Computed values

| Formula | Symmetry | System | Method | Remark | Theoretical band gap [eV] | experiment |
|---|---|---|---|---|---|---|
| zinc-blende gallium(III) arsenide | F-43m | -2.4% uniaxial strain along [110] | HSE06@PBE | - | 1.06 | unstrained GaAs (zincblende, F-43m): band gap 1.43 eV |
| magnesia (MgO) | Fm-3m | +4.5% shear strain between [001] and [110] | HSE06 hybrid DFT | - | 6.24 | unstrained MgO (rock salt, Fm-3m): band gap 7.7 eV |
| Mg2SrAs2 | P-3m1 | on the lattice of CaMg2As2 | HSEsol | - | 1.67 | - |
| GaInN2 | R-3m | -3% biaxial strain in the (0001) plane, other dimensions held | HSE06@PBE | - | 1.99 | In0.5Ga0.5N (alloy, wurtzite, P63mc): band gap 1.75 eV (film, 295 K, optical absorption) |
| NaPCO | R3m | - | DFT (PBE) | doubtful: it relaxed to a cell whose proportions differ from the given one's by over 8% | 2.86 | - |
| GaYN2 | P-4m2 | - | DFT (PBE) | - | 0.44 | - |
| barium silicofluoride (BaSiF6) | R-3m | - | B3LYP | - | 10.31 | - |
| VZrC2 | P4/mmm | - | r2SCAN meta-GGA | - | 0.00 | - |
| WTiN | I4_1md | - | optB88-vdW | - | 0.00 | - |
| TiTaWC3 | I4mm | - | RPBE | - | 0.00 | - |
| AlB2N2P | I-4m2 | +1.2% biaxial strain in the (001) plane | HSE06@PBE | - | 1.95 | - |
| rock-salt calcium sulphide | - | +2.4% uniaxial strain along [001] | HSE06@PBE | - | 3.54 | unstrained CaS (Fm-3m): band gap 4.4 eV (indirect) |
| GaRu2Ti | P4/mmm | on the lattice of TiRu2Al | DFT (PBE) | - | 0.00 | - |
| HfTiGe2Si2 | F222 | - | DFT (PBEsol) | - | 0.00 | - |
| zinc-blende aluminum antimonide | - | +2.25% uniaxial strain along [111] | DFT (PBEsol) | - | 1.05 | unstrained AlSb (F-43m): band gap 1.6 eV (300 K) |
| zinc silicon nitride (ZnSiN2) | P3m1 | - | GW (G0W0 from PBE) | - | 1.99 | - |
| rock-salt lithium bromide | Fm-3m | - | DFT (PBEsol) | - | 4.99 | band gap 7.95 eV (NaCl structure) |
| B1 lead sulphide | - | started as rocksalt | GW (G0W0 from PBE) | - | 0.52 | band gap 0.42 eV (NaCl type) |
| ZnHgS2 | R3m | - | DFT-LDA | - | 0.28 | - |
| wurtzite ZnTe | P63mc | at 1.5 GPa | DFT (PBEsol) | - | 1.40 | ZnTe (P63mc): band gap 2.3 eV (nanostructure, micro-photoluminescence of single nanowires at room temperature) |
| rock-salt barium telluride | - | -1.5% uniaxial strain along [110] | HSEsol | - | 2.13 | - |
| inverse perovskite lithium barium fluoride | - | - | PBE0@PBE | - | 9.68 | optical gap 10.08 eV (single crystal, VUV absorption edge) |
| Be | P63/mmc | at 5 GPa | r2SCAN meta-GGA | - | 0.00 | Be (P63/mmc) at ambient pressure: band gap 0 eV (a metal, no gap) |
| HfPd2Si2 | I4/mmm | on the lattice of HfNi2Si2 | DFT-LDA | - | 0.00 | - |